Be3TaN3 (P-6m2, hexagonal), neutral vacant nitrogen site (Va_N), μ_N at the N-rich limit by r²SCAN → formation enthalpy 4.4 eV
CsTlTe (Pnma), (101) surface by r²SCAN → specific surface energy 0.1 J/m^2
NbV2C2 (R-3m, rhombohedral) by r²SCAN → theoretical density 6.53 g cm⁻³, formation energy ΔE_cp relative to the most competing phases 64 meV atom⁻¹, cohesive energy 6.77 eV atom⁻¹, total density of states (TDOS) at E_F 0.49 per eV per atom
MgAs2O6 (P-31m, trigonal) by GGA-PBEsol → net magnetic moment μ 0.0 Bohr magnetons per atom
NiTi11O24 (Immm, orthorhombic) by r²SCAN+U → high-frequency dielectric constant ε_∞ 7.52, min ω_opt(Γ) 42 cm⁻¹, highest Γ-point phonon frequency including LO–TO splitting 817 cm⁻¹
HgPd2Te6 (R-3, rhombohedral) by r²SCAN+rVV10 → formation energy ΔE_cp relative to the most competing phases 38 meV atom⁻¹, total density of states (TDOS) at E_F 0.41 per eV per atom
CaF2 (P-62m) by r²SCAN+rVV10 → volume per atom 12 Å3/atom [experiment: CaF2 (Fm-3m): volume 13.59 Å³/atom (298 K, diffraction)]
tI32-BaGe3 by r²SCAN+rVV10 → bulk modulus B_0 51 GPa
Hf6Zr3N (Cmc2_1, orthorhombic) by r²SCAN → ΔH_f -0.4 eV atom⁻¹
MnGe (P213), (201) surface by r²SCAN → specific surface energy 1.0 J/m^2
RbKBi(BO3)(CO3) (R-3m, rhombohedral) by r²SCAN+rVV10 → electron density-of-states effective mass 1.31 m_0, m*_DOS,h 3.18 m_0, closest approach in energy of the next band to the lowest conduction band in the vicinity of the CBM 0.33 eV, smallest principal value of the conduction-band effective mass tensor 0.53 m_0, heaviest principal electron mass 0.98 m_0, splitting between the spin-up and spin-down conduction band minima 0.00 eV
Y4ThN5 (R-3m, rhombohedral) by r²SCAN → specific surface energy of the easiest face in its most favourable termination 1.07 J/m^2, WF of the most easily formed facet in its most stable termination 1.76 eV
Ti4Ta2Sn3C4 (0001) (P-6m2, hexagonal), slab: large by r²SCAN → hydrogen adsorption energy calculated with the r²SCAN functional 0.06 eV, oxygen adsorption energy calculated with the r²SCAN functional 1.09 eV, E_ads(H) − E_ads(O) (r2SCAN) -1.03 eV
K4ZnSe3 (100) (P2_1/m, monoclinic) by r²SCAN+rVV10 → specific surface energy 0.3 J/m^2
K3TaTe4 (Pmn21) by r²SCAN+rVV10 → rigidity modulus 7 GPa, Young's modulus 18 GPa
Cs2ZnTiTe4 (Fddd, orthorhombic) by r²SCAN → ΔH_f -1.0 eV atom⁻¹
Chevrel-phase NiMo6Te8 (P-1, triclinic) by r²SCAN → volume per atom 24 Å3/atom
KSbO3-type potassium bismuthate by HSE → calculated band gap 2.1 eV [experiment: KBiO3 (phase not stated): band gap 2.04 eV]
BiCdO2Cl (P4mm, tetragonal) by r²SCAN+D4 → ΔH_f -1.4 eV atom⁻¹
Se5S (C2) by r²SCAN → volume per atom 29 Å3/atom
Y5Ge3 (0001) (P6_3/mcm, hexagonal) by r²SCAN (remark: on (0001), next to Y) → r2SCAN activation energy for dissociation of adsorbed CH4 0.99 eV, activation barrier E_a for dissociative adsorption of CH4(g) calculated with the r2SCAN functional 0.69 eV, adsorption energy ΔE_ads of CH4 dissociated into neighboring fragments, calculated with r2SCAN -0.85 eV, transition-state energy E_TS for dissociative adsorption of CH4 (r²SCAN) 0.69 eV
Hg30Be8SnTcSe40 (P1, triclinic) by r²SCAN+rVV10 (remark: the magnetic order is undecided) → net magnetic moment μ 0.1 Bohr magnetons per atom
Li6Be2O5 (P-1, triclinic) by G0W0 from r²SCAN → lowest direct QP gap from one-shot GW starting from r2SCAN 8.56 eV, lowest direct bandgap relative to the fundamental bandgap (one-shot GW from r2SCAN) 0.09 eV
Zr19Te21 (P31m, trigonal) by r²SCAN → ΔH_f -1.0 eV atom⁻¹